{"compound": "orthorhombic FeSc2NpO8", "space_group": "Cmmm, No. 65", "method": "r²SCAN+U shifted to the HSE06 gap", "refractive index at long wavelengths": 2.29, "electronic permittivity": 5.22, "refractive index at 589 nm": 2.43, "birefringence at long wavelengths": 0.247, "birefringence at 589 nm": 0.283, "onset of direct absorption at 1 per μm [eV]": 2.54}
{"compound": "trigonal TmInSnCl6", "space_group": "P312, No. 149", "method": "r²SCAN+rVV10 shifted to the HSE06 gap", "refractive index at long wavelengths": 1.94, "electronic permittivity": 3.78, "refractive index at 589 nm": 2.02, "birefringence at long wavelengths": 0.051, "birefringence at 589 nm": 0.055, "Abbe number": 17}
{"compound": "monoclinic RbSrVSe4", "space_group": "P21/m, No. 11", "method": "r²SCAN+rVV10 shifted to the HSE06 gap", "refractive index at long wavelengths": 2.48, "electronic permittivity": 6.13, "refractive index at 589 nm": 3.09, "birefringence at long wavelengths": 0.136, "birefringence at 589 nm": 0.577, "onset of direct absorption at 1 per μm [eV]": 2.14}
{"compound": "K2MgPu3O12", "space_group": "P-1", "method": "r²SCAN shifted to the HSE06 gap", "refractive index at long wavelengths": 2.04, "electronic permittivity": 4.17, "refractive index at 589 nm": 2.19, "birefringence at long wavelengths": 0.102, "birefringence at 589 nm": 0.252, "onset of direct absorption at 1 per μm [eV]": 2.51}
{"compound": "Cs2Li2ZnF6", "space_group": "R-3m", "method": "r²SCAN shifted to the HSE06 gap", "refractive index at long wavelengths": 1.48, "electronic permittivity": 2.19, "refractive index at 589 nm": 1.49, "birefringence at long wavelengths": 0.011, "birefringence at 589 nm": 0.012, "Abbe number": 90}
{"compound": "pyrite-type OsS2", "space_group": "Pa-3", "method": "r²SCAN shifted to the HSE06 gap", "refractive index at long wavelengths": 3.59, "electronic permittivity": 12.9, "refractive index at 589 nm": 3.96, "onset of direct absorption at 1 per μm [eV]": 1.61, "computed onset above band gap [eV]": 0.84, "onset of direct absorption at 10 per μm [eV]": 2.83}
{"compound": "VB2O4", "space_group": "C2/c", "method": "r²SCAN+U shifted to the HSE06 gap", "refractive index at long wavelengths": 1.84, "electronic permittivity": 3.38, "refractive index at 589 nm": 1.86, "birefringence at long wavelengths": 0.081, "birefringence at 589 nm": 0.093, "Abbe number": 52}
{"compound": "C6H5Cl3Se", "space_group": "P-1", "method": "r²SCAN+rVV10 shifted to the HSE06 gap", "refractive index at long wavelengths": 2.06, "electronic permittivity": 4.25, "refractive index at 589 nm": 2.17, "birefringence at long wavelengths": 0.098, "birefringence at 589 nm": 0.109, "Abbe number": 12}
{"compound": "tetragonal ordered TlI0.5Br0.5", "space_group": "P4/mmm, No. 123", "method": "r²SCAN shifted to the HSE06 gap+SOC", "refractive index at long wavelengths": 2.37, "electronic permittivity": 5.64, "refractive index at 589 nm": 2.63, "birefringence at long wavelengths": 0.009, "birefringence at 589 nm": 0.025, "onset of direct absorption at 1 per μm [eV]": 2.33, "expt.": "TlI0.5Br0.5 (phase not stated): refractive index 2.567 (at 589 nm)"}
{"compound": "cubic SrFeCmHfO6", "space_group": "F-43m, No. 216", "method": "r²SCAN+U shifted to the HSE06 gap", "refractive index at long wavelengths": 2.12, "electronic permittivity": 4.49, "refractive index at 589 nm": 2.17, "Abbe number": 28, "onset of direct absorption at 1 per μm [eV]": 3.81, "computed onset above band gap [eV]": 0.08}
{"compound": "Cu2Te2O5Cl2", "space_group": "P-4", "method": "r²SCAN shifted to the HSE06 gap", "refractive index at long wavelengths": 1.99, "electronic permittivity": 3.95, "refractive index at 589 nm": 2.05, "birefringence at long wavelengths": 0.122, "birefringence at 589 nm": 0.140, "Abbe number": 21}
{"compound": "orthorhombic Mg3TiO2(BO3)2", "space_group": "Pmc21, No. 26", "method": "r²SCAN shifted to the HSE06 gap", "refractive index at long wavelengths": 1.81, "electronic permittivity": 3.27, "refractive index at 589 nm": 1.84, "birefringence at long wavelengths": 0.079, "birefringence at 589 nm": 0.094, "Abbe number": 33, "expt.": "Mg3TiO2(BO3)2 (warwickite, Pnma): refractive index 1.806 (at 589 nm, least principal value)"}
{"compound": "rhombohedral Na2PbGeBr6", "space_group": "R3, No. 146", "method": "r²SCAN shifted to the HSE06 gap+SOC", "refractive index at long wavelengths": 2.15, "electronic permittivity": 4.64, "refractive index at 589 nm": 2.34, "birefringence at long wavelengths": 0.010, "birefringence at 589 nm": 0.007, "onset of direct absorption at 1 per μm [eV]": 2.41}
{"compound": "cubic K4CaPu3O12", "space_group": "Im-3m, No. 229", "method": "r²SCAN shifted to the HSE06 gap", "refractive index at long wavelengths": 2.25, "electronic permittivity": 5.04, "refractive index at 589 nm": 2.70, "onset of direct absorption at 1 per μm [eV]": 2.32, "computed onset above band gap [eV]": 0.22, "onset of direct absorption at 10 per μm [eV]": 2.34}
{"compound": "cubic HgCr2S4", "space_group": "Fd-3m, No. 227", "method": "r²SCAN shifted to the HSE06 gap", "refractive index at long wavelengths": 2.95, "electronic permittivity": 8.68, "refractive index at 589 nm": 3.34, "onset of direct absorption at 1 per μm [eV]": 1.24, "computed onset above band gap [eV]": 0.23, "onset of direct absorption at 10 per μm [eV]": 2.47, "expt.": "electronic permittivity 7 (normal cubic spinel, ceramic, 300 K, far-infrared reflectivity fit)"}
{"compound": "monoclinic Cs2CaThS4", "space_group": "P2/m, No. 10", "method": "r²SCAN+rVV10 shifted to the HSE06 gap", "refractive index at long wavelengths": 2.12, "electronic permittivity": 4.49, "refractive index at 589 nm": 2.21, "birefringence at long wavelengths": 0.067, "birefringence at 589 nm": 0.080, "Abbe number": 16}
{"compound": "orthorhombic Na2LiUSe4", "space_group": "Fmmm, No. 69", "method": "r²SCAN shifted to the HSE06 gap", "refractive index at long wavelengths": 2.53, "electronic permittivity": 6.38, "refractive index at 589 nm": 2.92, "birefringence at long wavelengths": 0.230, "birefringence at 589 nm": 0.235, "onset of direct absorption at 1 per μm [eV]": 1.85}
{"compound": "trigonal Cs3Gd2Cl9", "space_group": "P-3m1, No. 164", "method": "r²SCAN+rVV10 shifted to the HSE06 gap", "refractive index at long wavelengths": 1.68, "electronic permittivity": 2.83, "refractive index at 589 nm": 1.70, "birefringence at long wavelengths": 0.010, "birefringence at 589 nm": 0.010, "Abbe number": 49}
{"compound": "monoclinic C3H6KNO5", "space_group": "P21/c, No. 14", "method": "r²SCAN+rVV10 shifted to the HSE06 gap", "refractive index at long wavelengths": 1.57, "electronic permittivity": 2.48, "refractive index at 589 nm": 1.59, "birefringence at long wavelengths": 0.078, "birefringence at 589 nm": 0.080, "Abbe number": 56}
{"compound": "BaY2Si3O10", "space_group": "P21/m", "method": "r²SCAN shifted to the HSE06 gap", "refractive index at long wavelengths": 1.71, "electronic permittivity": 2.94, "refractive index at 589 nm": 1.73, "birefringence at long wavelengths": 0.022, "birefringence at 589 nm": 0.023, "Abbe number": 63}
{"compound": "orthorhombic LiTaO3", "space_group": "Pnma, No. 62", "method": "r²SCAN shifted to the HSE06 gap", "refractive index at long wavelengths": 2.09, "electronic permittivity": 4.36, "refractive index at 589 nm": 2.13, "birefringence at long wavelengths": 0.263, "birefringence at 589 nm": 0.287, "Abbe number": 34, "expt.": "LiTaO3 (R3c): refractive index 2.1834 (single crystal, at 600 nm), electronic permittivity 4.527 (single crystal, along c, 300 K, polarized infrared reflectivity), size of the birefringence 0.002 (stoichiometric composition)"}
{"compound": "monoclinic KCeGeS4", "space_group": "P21, No. 4", "method": "r²SCAN+rVV10 shifted to the HSE06 gap", "refractive index at long wavelengths": 2.05, "electronic permittivity": 4.20, "refractive index at 589 nm": 2.10, "birefringence at long wavelengths": 0.080, "birefringence at 589 nm": 0.092, "Abbe number": 29}
{"compound": "chalcopyrite MgSnAs2", "method": "r²SCAN+rVV10 shifted to the HSE06 gap", "refractive index at long wavelengths": 3.09, "electronic permittivity": 9.57, "refractive index at 589 nm": 3.75, "birefringence at long wavelengths": 0.043, "birefringence at 589 nm": 0.104, "onset of direct absorption at 1 per μm [eV]": 1.41}
{"compound": "SrZrN2", "space_group": "R-3m", "method": "r²SCAN shifted to the HSE06 gap", "refractive index at long wavelengths": 2.84, "electronic permittivity": 8.07, "refractive index at 589 nm": 3.30, "birefringence at long wavelengths": 0.100, "birefringence at 589 nm": 0.165, "onset of direct absorption at 1 per μm [eV]": 1.73}
{"compound": "BaIn2(P2O7)2", "space_group": "C2/c", "method": "r²SCAN shifted to the HSE06 gap", "refractive index at long wavelengths": 1.64, "electronic permittivity": 2.70, "refractive index at 589 nm": 1.66, "birefringence at long wavelengths": 0.017, "birefringence at 589 nm": 0.018, "Abbe number": 72}
{"compound": "Na3LiSn2O6", "space_group": "C2/m", "method": "r²SCAN shifted to the HSE06 gap", "refractive index at long wavelengths": 1.77, "electronic permittivity": 3.15, "refractive index at 589 nm": 1.80, "birefringence at long wavelengths": 0.041, "birefringence at 589 nm": 0.044, "Abbe number": 38}
{"compound": "rhombohedral Y3O3Te", "space_group": "R-3, No. 148", "method": "r²SCAN shifted to the HSE06 gap", "refractive index at long wavelengths": 2.82, "electronic permittivity": 7.97, "refractive index at 589 nm": 2.55, "birefringence at long wavelengths": 0.344, "birefringence at 589 nm": 0.873, "onset of direct absorption at 1 per μm [eV]": 1.12}
{"compound": "monoclinic Cs2Li2PaTe4", "space_group": "C2/m, No. 12", "method": "r²SCAN+rVV10 shifted to the HSE06 gap", "refractive index at long wavelengths": 2.24, "electronic permittivity": 5.00, "refractive index at 589 nm": 2.37, "birefringence at long wavelengths": 0.094, "birefringence at 589 nm": 0.126, "onset of direct absorption at 1 per μm [eV]": 3.27}
{"compound": "monoclinic Tl3PaV2Se6", "space_group": "C2/m, No. 12", "method": "r²SCAN+rVV10 shifted to the HSE06 gap", "refractive index at long wavelengths": 3.08, "electronic permittivity": 9.48, "refractive index at 589 nm": 3.62, "birefringence at long wavelengths": 0.018, "birefringence at 589 nm": 0.484, "onset of direct absorption at 1 per μm [eV]": 1.55}
{"compound": "cubic Cs2BaCdCl6", "space_group": "Fm-3m, No. 225", "method": "r²SCAN+rVV10 shifted to the HSE06 gap", "refractive index at long wavelengths": 1.67, "electronic permittivity": 2.80, "refractive index at 589 nm": 1.70, "Abbe number": 43, "onset of direct absorption at 1 per μm [eV]": 6.22, "computed onset above band gap [eV]": 0.44}
{"compound": "orthorhombic Y2CuInS4", "space_group": "Cmcm, No. 63", "method": "r²SCAN shifted to the HSE06 gap", "refractive index at long wavelengths": 2.68, "electronic permittivity": 7.20, "refractive index at 589 nm": 2.88, "birefringence at long wavelengths": 0.016, "birefringence at 589 nm": 0.125, "onset of direct absorption at 1 per μm [eV]": 1.84}
{"compound": "rhombohedral Rb3H6TeO6Cl3", "space_group": "R-3c, No. 167", "method": "r²SCAN shifted to the HSE06 gap", "refractive index at long wavelengths": 1.58, "electronic permittivity": 2.49, "refractive index at 589 nm": 1.59, "birefringence at long wavelengths": 0.024, "birefringence at 589 nm": 0.025, "Abbe number": 52}